{"formula": "NiCoB2", "sg": "Pmn21, no. 31", "xc": "MACE-MPA-0 (machine-learned potential)", "V/N [Å³ per atom]": 7.9}
{"formula": "Cd6S5Se", "sg": "P3m1, no. 156", "case": "+0.8% (10-10) biaxial strain", "xc": "Stillinger-Weber (force field)", "V/N [Å³ per atom]": 25.6}
{"formula": "Hf3Ti2MoN6", "sg": "Pm", "xc": "r²SCAN", "V/N [Å³ per atom]": 10.7}
{"formula": "aluminium tantalate", "sg": "Cmmm, no. 65", "xc": "DFT-LDA", "V/N [Å³ per atom]": 10.1, "observed": "AlTaO4 (C2/m): volume 11.73 Å³/atom (diffraction)"}
{"formula": "TaNbCo6", "sg": "P4/mmm", "case": "+3% uniaxial strain along [001]", "xc": "GGA-PBEsol", "V/N [Å³ per atom]": 11.7}
{"formula": "In2AlP2As", "sg": "P3m1", "xc": "GGA-PBE", "V/N [Å³ per atom]": 25.3}
{"formula": "ZrTaSi2", "sg": "P21/m, no. 11", "case": "under uniaxial strain of -1.6% in the [001] direction", "xc": "PET-OMAD-S (machine-learned potential)", "V/N [Å³ per atom]": 15.9}
{"formula": "MnFeNi6", "sg": "P4/mmm, no. 123", "xc": "MACE-MPA-0 (machine-learned potential)", "V/N [Å³ per atom]": 11.3}